tetragonal K2CaMgAs2 (P-4m2, no. 115) | PET-OMat-S (machine-learned potential) | Hill-averaged shear modulus GH 14.54 GPa | Young's modulus (Voigt–Reuss–Hill average) 36.31 GPa | elastic stiffness c11 51.07 GPa | elastic stiffness c12 9.04 GPa | elastic stiffness c13 14.46 GPa | elastic stiffness c33 39.16 GPa
PbCdSTe (Cm) | PET-MAD-S 1.6 (machine-learned potential) | Hill-averaged shear modulus GH 18.10 GPa | Young's modulus (Voigt–Reuss–Hill average) 48.67 GPa | Hill-averaged Poisson ratio 0.344 | longitudinal wave speed cL in a polycrystal 3.226 km s⁻¹ | transverse acoustic velocity vT in polycrystalline form 1.573 km s⁻¹ | Debye temperature ΘD from the average sound velocity 174.9 K
WTa2Ru5 (Fmm2) | PET-OMAD-S (machine-learned potential) | Hill-averaged shear modulus GH 86.25 GPa | Young's modulus (Voigt–Reuss–Hill average) 234.3 GPa | Hill-averaged Poisson ratio 0.358 | longitudinal wave speed cL in a polycrystal 5.124 km s⁻¹ | transverse acoustic velocity vT in polycrystalline form 2.408 km s⁻¹ | Debye temperature ΘD from the average sound velocity 329.6 K
Ti4RuPd (P4/mmm) | HSE06 | Hill-averaged shear modulus GH 89.33 GPa | Young's modulus (Voigt–Reuss–Hill average) 228.1 GPa | elastic stiffness c11 320.1 GPa | elastic stiffness c12 98.29 GPa | elastic stiffness c13 117.5 GPa | elastic stiffness c33 236.8 GPa
tetragonal K2NaZnF6 (I4/m, no. 87) | PET-MAD-S 1.6 (machine-learned potential) (remark: doubtful) | Hill-averaged shear modulus GH 24.02 GPa | Young's modulus (Voigt–Reuss–Hill average) 61.89 GPa | elastic stiffness c11 79.40 GPa | elastic stiffness c12 40.07 GPa | elastic stiffness c13 26.91 GPa | elastic stiffness c33 92.20 GPa
CaZnOTe (P63mc) | PET-OMAD-S (machine-learned potential) | Hill-averaged shear modulus GH 30.14 GPa | Young's modulus (Voigt–Reuss–Hill average) 77.01 GPa | elastic stiffness c11 111.6 GPa | elastic stiffness c12 47.55 GPa | elastic stiffness c13 30.27 GPa | elastic stiffness c33 87.57 GPa
orthorhombic Au3Pd2 (Immm, no. 71) | EAM (force field) | Hill-averaged shear modulus GH 35.19 GPa | Young's modulus (Voigt–Reuss–Hill average) 98.92 GPa | Hill-averaged Poisson ratio 0.406 | longitudinal wave speed cL in a polycrystal 3.653 km s⁻¹ | transverse acoustic velocity vT in polycrystalline form 1.455 km s⁻¹ | Debye temperature ΘD from the average sound velocity 194.5 K
tetragonal WAuNi2 (I-4m2, no. 119) | MACE-MPA-0 (machine-learned potential) | Hill-averaged shear modulus GH 73.47 GPa | Young's modulus (Voigt–Reuss–Hill average) 199.8 GPa | elastic stiffness c11 267.8 GPa | elastic stiffness c12 214.4 GPa | elastic stiffness c13 203.9 GPa | elastic stiffness c33 375.4 GPa
rhombohedral MgCd2CuO4 (R3m, no. 160) | PET-OMat-S (machine-learned potential) | Hill-averaged shear modulus GH 20.44 GPa | Young's modulus (Voigt–Reuss–Hill average) 57.39 GPa | elastic stiffness c11 133.8 GPa | elastic stiffness c12 79.87 GPa | elastic stiffness c13 76.46 GPa | elastic stiffness c33 164.2 GPa
rhombohedral Y2PdTe (R3m, no. 160) | PET-OMat-S (machine-learned potential) | Hill-averaged shear modulus GH 26.11 GPa | Young's modulus (Voigt–Reuss–Hill average) 68.57 GPa | elastic stiffness c11 85.35 GPa | elastic stiffness c12 41.30 GPa | elastic stiffness c13 50.40 GPa | elastic stiffness c33 100.9 GPa
hexagonal ZrPtGe (P-62m, no. 189) | MACE-MPA-0 (machine-learned potential) | Hill-averaged shear modulus GH 63.03 GPa | Young's modulus (Voigt–Reuss–Hill average) 166.9 GPa | elastic stiffness c11 231.8 GPa | elastic stiffness c12 118.1 GPa | elastic stiffness c13 131.7 GPa | elastic stiffness c33 198.2 GPa
Cu2ZnGeSe4 (I-4) | SevenNet-l3i5 (machine-learned potential) | Hill-averaged shear modulus GH 20.85 GPa | Young's modulus (Voigt–Reuss–Hill average) 55.94 GPa | elastic stiffness c11 76.65 GPa | elastic stiffness c12 50.17 GPa | elastic stiffness c13 50.12 GPa | elastic stiffness c33 76.42 GPa
rhombohedral Nb2Co3Cu (R-3m, no. 166) | SevenNet-l3i5 (machine-learned potential) | Hill-averaged shear modulus GH 59.06 GPa | Young's modulus (Voigt–Reuss–Hill average) 161.2 GPa | elastic stiffness c11 306.1 GPa | elastic stiffness c12 155.4 GPa | elastic stiffness c13 147.7 GPa | elastic stiffness c33 280.8 GPa
monoclinic Mg2ZnHg3Se3Te3 (Cm, no. 8) | PET-MAD-S 1.6 (machine-learned potential) | Hill-averaged shear modulus GH 15.82 GPa | Young's modulus (Voigt–Reuss–Hill average) 42.26 GPa | Hill-averaged Poisson ratio 0.335 | longitudinal wave speed cL in a polycrystal 3.238 km s⁻¹ | transverse acoustic velocity vT in polycrystalline form 1.612 km s⁻¹ | Debye temperature ΘD from the average sound velocity 172.7 K
rhombohedral In4GaAs2Bi3 (R3m, no. 160) | PBEsol | Hill-averaged shear modulus GH 16.53 GPa | Young's modulus (Voigt–Reuss–Hill average) 43.96 GPa | elastic stiffness c11 66.82 GPa | elastic stiffness c12 34.49 GPa | elastic stiffness c13 27.42 GPa | elastic stiffness c33 74.30 GPa
orthorhombic WPdCu (Cmcm, no. 63) | PET-OMat-S (machine-learned potential) | Hill-averaged shear modulus GH 66.62 GPa | Young's modulus (Voigt–Reuss–Hill average) 180.6 GPa | Hill-averaged Poisson ratio 0.355 | longitudinal wave speed cL in a polycrystal 4.654 km s⁻¹ | transverse acoustic velocity vT in polycrystalline form 2.204 km s⁻¹ | Debye temperature ΘD from the average sound velocity 304.3 K
tetragonal ordered Y3ZnAl0.5In1.5 (I4mm, no. 107) | PET-OMat-S (machine-learned potential) | Hill-averaged shear modulus GH 29.39 GPa | Young's modulus (Voigt–Reuss–Hill average) 75.59 GPa | maximum phonon frequency at Γ (simulation cell) 220.8 1/cm | alloy formation enthalpy from the P4/mmm parent compounds Y3ZnAl2 and Y3ZnIn2 6.270 meV per atom | Hill-averaged Poisson ratio 0.286 | longitudinal wave speed cL in a polycrystal 4.123 km s⁻¹
monoclinic CsRb5Cl2Br4 (C2/m, no. 12) | MACE-MPA-0 (machine-learned potential) | Hill-averaged shear modulus GH 6.39 GPa | Young's modulus (Voigt–Reuss–Hill average) 16.34 GPa | maximum phonon frequency at Γ (simulation cell) 105.3 1/cm | alloy formation enthalpy from the Immm parent compounds Cs3ClBr2 and Rb3ClBr2 3.084 meV per atom | Hill-averaged Poisson ratio 0.279 | longitudinal wave speed cL in a polycrystal 2.579 km s⁻¹
rhombohedral CdB2GeO6 (R-3, no. 148) | PBEsol | Hill-averaged shear modulus GH 71.40 GPa | Young's modulus (Voigt–Reuss–Hill average) 186.3 GPa | elastic stiffness c11 352.2 GPa | elastic stiffness c12 128.7 GPa | elastic stiffness c13 98.84 GPa
tetragonal Ta3Mo2 (I4/mmm, no. 139) | PET-OMat-S (machine-learned potential) | Hill-averaged shear modulus GH 55.95 GPa | Young's modulus (Voigt–Reuss–Hill average) 154.4 GPa | elastic stiffness c11 328.4 GPa | elastic stiffness c12 156.5 GPa | elastic stiffness c13 158.4 GPa | elastic stiffness c33 328.0 GPa
tetragonal WCo2Ni (P4/mmm, no. 123) | PET-OMat-S (machine-learned potential) | Hill-averaged shear modulus GH 110.8 GPa | Young's modulus (Voigt–Reuss–Hill average) 289.2 GPa | elastic stiffness c11 349.6 GPa | elastic stiffness c12 191.5 GPa | elastic stiffness c13 196.5 GPa | elastic stiffness c33 363.6 GPa
cubic K2SF6 (Fm-3m, no. 225) | PBEsol | Hill-averaged shear modulus GH 9.44 GPa | Young's modulus (Voigt–Reuss–Hill average) 24.42 GPa | elastic stiffness c11 30.97 GPa | elastic stiffness c12 14.09 GPa | elastic stiffness c44 10.17 GPa
tetragonal Ba4Sn3O10 (I4/mmm, no. 139) | PBEsol | Hill-averaged shear modulus GH 73.17 GPa | Young's modulus (Voigt–Reuss–Hill average) 184.9 GPa | elastic stiffness c11 242.5 GPa | elastic stiffness c12 70.10 GPa | elastic stiffness c13 77.76 GPa
Ag3In (P-6m2) | PET-OMAD-S (machine-learned potential) | Hill-averaged shear modulus GH 28.10 GPa | Young's modulus (Voigt–Reuss–Hill average) 76.30 GPa | elastic stiffness c11 118.8 GPa | elastic stiffness c12 77.07 GPa | elastic stiffness c13 67.76 GPa | elastic stiffness c33 143.3 GPa; vs measured: Ag3In (alloy, P63/mmc): Young's modulus 82.3 GPa (303 K, nanoindentation)
cubic BeO2 (Pa-3, no. 205) | PET-OMat-S (machine-learned potential) | Hill-averaged shear modulus GH 114.5 GPa | Young's modulus (Voigt–Reuss–Hill average) 290.8 GPa | elastic stiffness c11 278.5 GPa | elastic stiffness c12 176.0 GPa | elastic stiffness c44 194.6 GPa | Hill-averaged Poisson ratio 0.269
tetragonal AgCuAsO4 (I-4, no. 82) | PBEsol | Hill-averaged shear modulus GH 26.95 GPa | Young's modulus (Voigt–Reuss–Hill average) 71.22 GPa | elastic stiffness c11 185.5 GPa | elastic stiffness c12 92.93 GPa | elastic stiffness c13 48.00 GPa | elastic stiffness c33 44.86 GPa
chalcopyrite BeSiAs2 (I-42d, no. 122) | PBEsol | Hill-averaged shear modulus GH 58.25 GPa | Young's modulus (Voigt–Reuss–Hill average) 141.3 GPa | elastic stiffness c11 138.6 GPa | elastic stiffness c12 53.55 GPa | elastic stiffness c13 53.46 GPa | elastic stiffness c33 141.0 GPa
trigonal ordered In0.5Al0.5P0.25Sb0.75 (P3m1, no. 156) | PET-MAD-S 1.6 (machine-learned potential) | Hill-averaged shear modulus GH 24.61 GPa | Young's modulus (Voigt–Reuss–Hill average) 63.60 GPa | elastic stiffness c11 86.04 GPa | elastic stiffness c12 36.36 GPa | elastic stiffness c13 27.06 GPa | elastic stiffness c33 106.6 GPa
hexagonal RhSn (P63/mmc, no. 194) | PET-OMAD-S (machine-learned potential) | Hill-averaged shear modulus GH 32.99 GPa | Young's modulus (Voigt–Reuss–Hill average) 91.76 GPa | elastic stiffness c11 153.8 GPa | elastic stiffness c12 141.2 GPa | elastic stiffness c13 109.7 GPa | elastic stiffness c33 240.4 GPa
cubic AgBC4P4 (P-43m, no. 215) | PET-OMAD-S (machine-learned potential) | Hill-averaged shear modulus GH 1.65 GPa | Young's modulus (Voigt–Reuss–Hill average) 4.85 GPa | elastic stiffness c11 31.58 GPa | elastic stiffness c12 29.14 GPa | elastic stiffness c44 2.01 GPa | maximum phonon frequency at Γ (simulation cell) 1470 1/cm
monoclinic In2Ga4AlAsSb6 (Cm, no. 8) | PET-MAD-S 1.6 (machine-learned potential) | Hill-averaged shear modulus GH 27.36 GPa | Young's modulus (Voigt–Reuss–Hill average) 69.11 GPa | maximum phonon frequency at Γ (simulation cell) 317.6 1/cm | alloy formation enthalpy from the Imm2 parent compounds Ga6AlAsSb6 and In6AlAsSb6 7.757 meV per atom | Hill-averaged Poisson ratio 0.263 | estimated Vickers hardness (empirical correlation) 4.132 GPa
monoclinic Cu2ZnGa2Se5 (Cm, no. 8) | PBEsol | Hill-averaged shear modulus GH 29.67 GPa | Young's modulus (Voigt–Reuss–Hill average) 77.86 GPa | Hill-averaged Poisson ratio 0.312 | longitudinal wave speed cL in a polycrystal 4.417 km s⁻¹ | transverse acoustic velocity vT in polycrystalline form 2.309 km s⁻¹ | Debye temperature ΘD from the average sound velocity 275.8 K